How well do first-principles methods describe C7H6N2S (P21/m)?

Volume. Measurements give 10.90 Å³/atom (294 K, diffraction). Calculations give 10.29 Å³/atom with r2SCAN+rVV10.